Simulation summary

AlLu₂TaO₇ in Cmcm / PBEsol / electron effective mass: 0.34 m_e
TaAgGa₂ in P4/mmm / PET-OMat-S (machine-learned potential) / elastic constant C44: 55.02 GPa / Poisson's ratio (Hill average): 0.338 / longitudinal speed of sound in a polycrystal: 4.169 km/s / transverse speed of sound in a polycrystal: 2.062 km/s / elastic Debye temperature: 270.5 K
Ga₂GeO₅ in Cmcm / r2SCAN / median energy of the optical transitions: 10.81 eV
W6PtRh in P4/mmm, at 1.5 GPa / PBEsol / volume: 15.2 Å³/atom
TiCrNb₂C₄ in C2/m / MACE-MPA-0 (machine-learned potential) / shear modulus (Hill average): 169.7 GPa / Young's modulus (Hill average): 424.6 GPa / Poisson's ratio (Hill average): 0.251 / longitudinal speed of sound in a polycrystal: 8.743 km/s / transverse speed of sound in a polycrystal: 5.039 km/s / elastic Debye temperature: 764.0 K
Ti6ZnSn in P4/mmm, -3% uniaxial strain along [001] / r2SCAN / mean transverse strain: 1.278 %
MnO₄ in P2/m, FM state / rev-vdW-DF2 / lattice constant a: 4.190 Å / lattice constant b: 2.749 Å / lattice constant c: 4.581 Å / density: 3.818 g/cm³ / mean distance to the nearest neighbour: 1.625 Å / β of the conventional cell: 101.4 °
Al2TiO5 in Pnnm, at 5 GPa / HSE06 / calculated smallest direct gap: 5.603 eV
CdTiO₃ in Pnma, +1.6% axial strain in the [001] direction / M08-SO / onset of strong absorption (10 per μm): 7.150 eV / reflectance at 589 nm: 11.96 % / refractive index at 589 nm: 2.058 / extinction coefficient at 589 nm: 0.000 / refractive index at 193 nm: 2.573 / extinction coefficient at 193 nm: 0.000
Y₂PdZnO₆ in R-3 / MACE-MPA-0 (machine-learned potential) / bulk modulus: 99 GPa
BaMoV₂O₈ in P-3m1 / CHGNet 0.3.0 (machine-learned potential) / bulk modulus: 44 GPa
Ta₄Al₂₃ in P6₃/mmc / r2SCAN / lowest optical phonon at the zone centre (negative if imaginary): 55.96 cm⁻¹
SrTa₂O₆ in P4/mmm, +1% biaxial strain parallel to (001) / PET-OMAD-S (machine-learned potential) / energy relative to the unstrained cell: 3.662 meV/atom / mean in-plane stress, positive in tension: 4.233 GPa
In₂Al₅P₃As₄ in R3m / EV93 / hole mass (harmonic mean over directions): 0.314 m_e
zircon-type YbAsO₄, +3% axial strain in the [001] direction / HSE12 (remark: 4f levels left out) / calculated band gap: 6.37 eV
Sc₂Ni₂Ge₃ in Cmcm / PET-OMat-S (machine-learned potential) / shear modulus (Hill average): 64.12 GPa / Young's modulus (Hill average): 162.2 GPa / Poisson's ratio (Hill average): 0.265 / longitudinal speed of sound in a polycrystal: 5.645 km/s / transverse speed of sound in a polycrystal: 3.192 km/s / elastic Debye temperature: 419.2 K
CsTaSb₂O₈ in C2/m / LDA / volume: 17.9 Å³/atom
Au2ZnIn3 in Pn-3m / rSCAN / density of states within about 0.4 eV of the Fermi level: 0.333 states/eV per atom
Ag₇Sn in Fmmm / PET-OMAD-S (machine-learned potential) / shear modulus (Hill average): 28.71 GPa / Young's modulus (Hill average): 78.65 GPa / Poisson's ratio (Hill average): 0.370 / longitudinal speed of sound in a polycrystal: 3.646 km/s / transverse speed of sound in a polycrystal: 1.657 km/s / elastic Debye temperature: 214.8 K
Ba₃NiO₄ in R-3c, under biaxial strain of +1% in the (0001) plane, other dimensions fixed / PET-OMat-S (machine-learned potential) / energy relative to the unstrained cell: 2.123 meV/atom / mean in-plane stress, positive in tension: 1.721 GPa
Cs₄HfO₄ in C2/m / PBEsol / calculated band gap: 0.64 eV
ScTiMn₄ in F-43m, moments at tetrahedral angles / WC / calculated band gap: 0.00 eV
Fe₃Co₃Pt₂Ni₂ in P4mm / EAM (force field) (remark: doubtful: it relaxed to a cell whose proportions differ from the given one's by over 8%) / elastic constant C44: 114.3 GPa / Poisson's ratio (Hill average): 0.368 / longitudinal speed of sound in a polycrystal: 4.772 km/s / transverse speed of sound in a polycrystal: 2.183 km/s / elastic Debye temperature: 323.2 K
SrRuO₃ in P2₁/m / LDA / formation energy: -2.16 eV/atom
ZrGeO₄ in Cm / HSE06 / calculated smallest direct gap: 5.037 eV
TaNbCo₂Al₄ in P-4m2 / HSE06 (remark: doubtful: it includes the strain energy of another functional's geometry) / formation energy: -0.09 eV/atom
BaAu5Zn in I-4m2 / MACE-MPA-0 (machine-learned potential) / bulk modulus: 82 GPa
Ru₈Ni in I4/mmm / WC / density of states within about 0.2 eV of the Fermi level: 1.052 states/eV per atom
NaLiRaSnSe₄ in I-4 / DD-r2SCANH / calculated smallest direct gap: 3.538 eV / median energy of the optical transitions: 7.007 eV
Cu3Au-type VPt₃, +2% biaxial strain parallel to (001) / LDA (VWN) (remark: doubtful) / mean Fermi velocity: 2.425 10⁵ m/s
IrGa in P21/c / r2SCAN / formation energy: -0.37 eV/atom [measured: IrGa (Pm-3m): formation enthalpy -86.6 kJ/mol (298 K, direct synthesis calorimetry)]
FePt6Cu in P4/mmm / BLYP / formation energy: -0.18 eV/atom